First-principles data

crystal; symmetry; case; observed; theory; remark; result
NaMgF3; Pnma; +0.75% biaxial strain in the (001) plane; unstrained NaMgF3 (Pnma): volume = 11.18 Å³/atom (293 K, diffraction); r2SCAN meta-GGA; -; cell volume per atom 11.2 Å3/atom
Li2CoCl4 (lithium cobalt chloride); Cmmm, orthorhombic; uniaxial [100] strain of +1.6%; Li2CoCl4 (low temperature orthorhombic, Cmmm): a = 7.139, b = 10.19, c = 3.594 Å (3.5 K, neutron powder diffraction, on the paper's own axes); DFT (PBEsol); doubtful; "unit-cell parameter b 9.989 angstrom; unit-cell parameter c 3.556 angstrom; min. Li–1NN distance 2.505 angstrom; d_max from Li to its first coordination shell 2.544 angstrom"